NaSr2AuO4 (space group P4/mmm), temperature: 300 by Boltzmann equation in r²SCAN => r²SCAN-calculated mean κ<sub>ph</sub> at 300 K 4.24 W m⁻¹ K⁻¹
ScF<sub>3</sub> (scandium fluoride) (space group Pnma), temperature: 300 by Boltzmann equation in r²SCAN => r²SCAN-calculated mean κ<sub>ph</sub> at 300 K 4.01 W m⁻¹ K⁻¹, lattice thermal conductivity along the least conductive direction at 300 K (BTE, r2SCAN) 3.21 W m⁻¹ K⁻¹, ratio of maximum to minimum directional lattice thermal conductivity at 300 K from the Boltzmann transport equation with the r2SCAN functional 1.58, mean relative phonon linewidth at 300 K (r2SCAN) 3.4 %, relative coherence contribution to the lattice thermal conductivity at 300 K (BTE, r2SCAN) 19 %; vs experiment: ScF3 (Pm-3m): thermal conductivity = 9.6 W/(m K) (single crystal, 300 K, absolute steady-state axial heat flow)
Nd<sub>3</sub>O<sub>7</sub>Ta (space group Cmc2<sub>1</sub>), temperature: 300 by Boltzmann equation in r²SCAN => r²SCAN-calculated mean κ<sub>ph</sub> at 300 K 2.39 W m⁻¹ K⁻¹, lattice thermal conductivity along the least conductive direction at 300 K (BTE, r2SCAN) 1.86 W m⁻¹ K⁻¹, ratio of maximum to minimum directional lattice thermal conductivity at 300 K from the Boltzmann transport equation with the r2SCAN functional 1.71, mean relative phonon linewidth at 300 K (r2SCAN) 3.8 %, relative coherence contribution to the lattice thermal conductivity at 300 K (BTE, r2SCAN) 24 %
LaB2N3 (space group Cm), temperature: 300 by Boltzmann equation in r²SCAN => r²SCAN-calculated mean κ<sub>ph</sub> at 300 K 24.5 W m⁻¹ K⁻¹, lattice thermal conductivity along the least conductive direction at 300 K (BTE, r2SCAN) 20.83 W m⁻¹ K⁻¹, ratio of maximum to minimum directional lattice thermal conductivity at 300 K from the Boltzmann transport equation with the r2SCAN functional 1.35, mean fractional phonon linewidth at T = 300 K from r²SCAN Boltzmann transport calculations 1.2 %, relative coherence contribution to the lattice thermal conductivity at 300 K (BTE, r2SCAN) 1 %
CoSbS (cobalt antimony sulfide) (space group P2<sub>1</sub>3) by Boltzmann equation in r²SCAN => r²SCAN-calculated mean κ<sub>ph</sub> at 300 K 14.7 W m⁻¹ K⁻¹; vs experiment: CoSbS (phase not stated): thermal conductivity = 9.6 W/(m K) (298 K)
hexagonal lanthanum oxide (space group P-3m1) by Boltzmann equation in r²SCAN => r²SCAN-calculated mean κ<sub>ph</sub> at 300 K 4.1 W m⁻¹ K⁻¹
TlAl3(BO3)4 (space group R32), temperature: 300 by Boltzmann equation in r²SCAN => r²SCAN-calculated mean κ<sub>ph</sub> at 300 K 9.7 W m⁻¹ K⁻¹, lattice thermal conductivity along the least conductive direction at 300 K (BTE, r2SCAN) 9.62 W m⁻¹ K⁻¹, ratio of maximum to minimum directional lattice thermal conductivity at 300 K from the Boltzmann transport equation with the r2SCAN functional 1.02, mean fractional phonon linewidth at T = 300 K from r²SCAN Boltzmann transport calculations 1.0 %, relative coherence contribution to the lattice thermal conductivity at 300 K (BTE, r2SCAN) 6 %
cubic perovskite potassium tantalate, temperature: 300 by Boltzmann equation in r²SCAN => r²SCAN-calculated mean κ<sub>ph</sub> at 300 K 9.66 W m⁻¹ K⁻¹; vs experiment: thermal conductivity = 13.1 W/(m K) (300 K)
half-Heusler AsCoZr, temperature: 300 by Boltzmann equation in r²SCAN => r²SCAN-calculated mean κ<sub>ph</sub> at 300 K 23.4 W m⁻¹ K⁻¹
LiN<sub>3</sub>Ti<sub>2</sub> (space group Cmcm) by Boltzmann equation in r²SCAN => r²SCAN-calculated mean κ<sub>ph</sub> at 300 K 21.26 W m⁻¹ K⁻¹
H-LaBO3 (space group P21/m), temperature: 300 by Boltzmann equation in r²SCAN => r²SCAN-calculated mean κ<sub>ph</sub> at 300 K 2.47 W m⁻¹ K⁻¹
cooperite (platinum(II) sulfide), temperature: 300 by Boltzmann equation in r²SCAN => r²SCAN-calculated mean κ<sub>ph</sub> at 300 K 75.1 W m⁻¹ K⁻¹, lattice thermal conductivity along the least conductive direction at 300 K (BTE, r2SCAN) 73.55 W m⁻¹ K⁻¹, ratio of maximum to minimum directional lattice thermal conductivity at 300 K from the Boltzmann transport equation with the r2SCAN functional 1.03, mean fractional phonon linewidth at T = 300 K from r²SCAN Boltzmann transport calculations 0.2 %, relative coherence contribution to the lattice thermal conductivity at 300 K (BTE, r2SCAN) 0.0 %
BiCaNa (space group Pnma), temperature: 300 by Boltzmann equation in r²SCAN => r²SCAN-calculated mean κ<sub>ph</sub> at 300 K 1.7 W m⁻¹ K⁻¹